hexagonal calcium aluminum phosphide CaAl2P2(21-30) surface [P63/mmc] | DFT (r2SCAN) | surface energy 0.98 J/m2
monoclinic yttrium zirconium nitride YZr5N4 [C2/m] | DFT (r2SCAN) | elastic shear modulus 104 GPa | Young modulus 262 GPa
Sr5P8 [C2/m] | DFT (r2SCAN) | volume 25.9 Å^3/atom
monoclinic sodium tin antimonide Na3SnSb3 [P21/c] | r2SCAN+rVV10 | elastic shear modulus 6 GPa | Young modulus 16 GPa
orthorhombic yttrium dialuminide (YAl2) [Cmmm] | DFT (r2SCAN) | volume 20.8 Å^3/atom
RbNa8Ag4 [I4/mmm] | DFT (r2SCAN) | volume 27.8 Å^3/atom
β-lithium orthophosphate [Pmn21] | hybrid DFT (HSE06) | volume 9.6 Å^3/atom; vs lab value: volume = 9.72 Å³/atom (diffraction)
monoclinic AsS2(40-7) surface [C2] | r2SCAN+rVV10 | surface energy 0.51 J/m2